Within r2SCAN+SOC, HgPb3S2Se2 [R3m, #160] is found to have a volume of 27 Å³ per atom. Within revTPSS, SnRh2Fe [I4/mmm, #139] (remark: not the ground state; doubtful: it includes the strain energy of another functional's geometry) is found to have a ΔH_f of -0.3 eV per atom. Rb2SeBr4 [I4/mmm] was studied in r²SCAN, where its min. optical phonon freq. at Γ (imag. as negative) equals 27.24 1/cm. Within HSE06, hexagonal MoP (+0.75% shear deformation between [11-20] and [1-100]) (remark: without LO-TO splitting) is found to have a highest-frequency Γ mode without LO–TO splitting of 423 1/cm. When unstrained MoP (P-6m2) is measured, the highest zone-centre phonon is 409 cm⁻¹ (single crystal, Raman at room temperature). AuRb2Cl [R-3m, #166] was studied in SevenNet-0+D3(BJ) (machine-learned potential) (remark: doubtful: it relaxed to a cell whose proportions differ from the given one's by over 8%), where its G_H equals 9.97 GPa, its VRH Young's modulus equals 25.23 GPa, its elastic tensor component C11 equals 25.45 GPa, its elastic tensor component C12 equals 8.76 GPa, its elastic tensor component C13 equals 16.49 GPa and its elastic tensor component C33 equals 34.65 GPa. Within optB86b-vdW+U, ZnCdMgSe3 [P1, #1] is found to have a calculated smallest direct gap of 1.534 eV. YPtZnAl2 [I4mm] was studied in PET-MAD-S 1.6 (machine-learned potential), where its G_H equals 28.68 GPa, its VRH Young's modulus equals 78.30 GPa, its elastic tensor component C11 equals 112.4 GPa, its elastic tensor component C12 equals 80.88 GPa, its elastic tensor component C13 equals 91.28 GPa and its elastic tensor component C33 equals 126.0 GPa. Al3GaPSb3 [Pm, #6] was studied in r²SCAN, where its G_H equals 36.79 GPa, its VRH Young's modulus equals 92.06 GPa, its Voigt-Reuss-Hill Poisson ratio ν_VRH equals 0.251, its empirical-model Hv equals 5.556 GPa and its longitudinal sound speed in the polycrystalline material equals 5.119 km s⁻¹. Within HSE12s, PdCo2FeN [P4/mmm, #123] (+3.38% shear deformation between [110] and [001]) is found to have a maximum atom-resolved spin moment of 3.318 μ_B. ZrScRh10 [C2/m] (-2.25% uniaxial strain along [100]) was studied in optPBE-vdW, where its N(E) within ~0.4 eV of E_F equals 1.194 states/eV per atom, its elastic strain energy equals 4.847 meV/atom and its longitudinal stress in uniaxial tension (+) or compression (−) equals -4.511 GPa. Within r2SCAN+SOC, InMg3Ba2 [R-3m, #166] is found to have a ΔH_f of -0.2 eV per atom. NiRh2 [I4/mmm] was studied in PBEsol, where its volume equals 13 Å³ per atom. Within r²SCAN, Ga6AlAsSb6 [Imm2] (+1% uniaxial strain along [100]) is found to have a volume of 28 Å³ per atom. Within MACE-MPA-0 (machine-learned potential), Rh3Ga [Fmmm] is found to have a volume of 14 Å³ per atom. CuLuSi [P63mc, #186] (under biaxial strain of +2% in the (0001) plane) was studied in WC, where its N(E) within ~0.2 eV of E_F equals 0.167 states/eV per atom, its elastic strain energy equals 9.507 meV/atom and its average in-plane stress (tensile positive) equals 4.436 GPa. MgCaSbCl [R-3m, #166] (using the CaMgAsCl cell parameters) was studied in r2SCAN+D3(BJ) (remark: without LO-TO splitting), where its highest-frequency Γ mode without LO–TO splitting equals 311 1/cm. CuAlCo3W [I4/mmm, #139] was studied in PBEsol, where its mixing enthalpy with respect to P4/mmm WCo3Al2 and P4/mmm WCo3Cu2 equals -4.415 meV/atom, its Voigt-Reuss-Hill Poisson ratio ν_VRH equals 0.293, its longitudinal sound speed in the polycrystalline material equals 5.801 km s⁻¹, its isotropic aggregate V_S equals 3.141 km s⁻¹ and its Debye characteristic temperature from elastic data equals 460.8 K. CrCu3 [Fm-3m] was studied in PBEsol (remark: not the ground state), where its N(E) within ~0.2 eV of E_F equals 0.637 states/eV per atom, its mean Fermi velocity ⟨v_F⟩ equals 3.781 10⁵ m/s, its near-E_F spin polarization equals 11.56 %, its G_H equals 35.57 GPa, its VRH Young's modulus equals 98.47 GPa and its elastic tensor component C11 equals 144.6 GPa. Within HSE06, AlV2 [Cmcm, #63] (under biaxial strain of +2% in the (010) plane) is found to have a min. optical phonon freq. at Γ (imag. as negative) of -131.7 1/cm. Within HSE06, RuV2 [P4/mmm, #123] is found to have a calculated bandgap of 0.0 eV. CuAl2-type NiTa2 was studied in HSE06 (remark: without LO-TO splitting), where its highest-frequency Γ mode without LO–TO splitting equals 352 1/cm. Within M08-SO, β-WO3 [Pbcn, #60] (3 GPa) is found to have a calculated bandgap of 6.0 eV. Experiment gives WO3 (P21/c) a band gap of 2.7 eV (n-type). Within PBEsol, hcp In (remark: doubtful) is found to have a mean Fermi velocity ⟨v_F⟩ of 13.35 10⁵ m/s. In5Cd [P4/mmm, #123] was studied in r²SCAN, where its volume equals 26 Å³ per atom. Within r²SCAN, Co2YSiAs [I4mm, #107] is found to have a mass density of 6.826 g cm⁻³, a ⟨d_NN⟩ of 2.426 Å, a cell length a of 3.960 Å, a unit-cell parameter c of 9.613 Å and an avg. NN distance at the As site (5 neighbors) of 2.364 Å. ScInO3 [P63/mmc, #194] (using the InGaO3 cell parameters) was studied in PBEsol, where its compression modulus equals 250 GPa. CaGeO3 perovskite [Pnma] (-0.75% biaxial strain in the (100) plane) was studied in HISS, where its calculated smallest direct gap equals 5.079 eV. Within DD-RSH-CAM, MgSc2Te4 [R-3m] is found to have a calculated smallest direct gap of 2.710 eV. Au2AgTeSe3Br [Cm, #8] was studied in PBEsol, where its volume equals 26 Å³ per atom. YSeO3F [P21/m, #11] (ε_[100] = -1.5%, uniaxial) was studied in SCAN0, where its calculated smallest direct gap equals 6.547 eV. InCdTi10 [C2/m, #12] (ε_[100] = -2%, uniaxial) was studied in PBEsol (remark: without LO-TO splitting), where its highest-frequency Γ mode without LO–TO splitting equals 261 1/cm. Within PET-MAD-S 1.6 (machine-learned potential), WInN3 [P21/m, #11] is found to have a min. optical phonon freq. at Γ (imag. as negative) of 49.79 1/cm.